Simulation summary

compound	symmetry	case	functional	result	measured
VMnO3	Cc	-	r²SCAN+U	density ρ 4.93 g/cc	-
Ge	R-3m	-	r2SCAN	mean atomic volume 22.7 A^3/atom	Ge (Fd-3m): volume = 22.64 Å³/atom (298 K, diffraction)
PKU-5 (Al4B6O15)	-	-	r²SCAN0	calculated minimum direct band gap 9.15 eV; density ρ 2.85 g/cc; energy relative to competing phases -7 meV/atom	-
silver trifluoride	C222_1	no spin	r2SCAN	ΔHf -1.14 eV/atom	-
Mn3Ba2Sb2O2	I4/mmm	double counting: following, kelvin: 600	PBEsol+DMFT at 600 K, paramagnetic	paramagnetic bandgap Eg calculated with DMFT 1.0 eV; largest long-lived local moment of the paramagnet along a single axis from dynamical mean-field theory 4.8 μ_B; largest unscreened (instantaneous) local moment along one axis within DMFT 4.83 μ_B	-
Ba2CoMnO6	P2/c	-	r²SCAN+U	density ρ 5.95 g/cc; energy relative to competing phases 3 meV/atom	-
Ni3S2Br2	P6_3mc	-	r²SCAN+rVV10	density ρ 5.38 g/cc; energy relative to competing phases 28 meV/atom; cohesive energy 3.97 eV/atom	-
Bi2GdO4Cl	P4/mmm	-	r2SCAN	mean atomic volume 17.0 A^3/atom	volume = 16.75 Å³/atom (diffraction)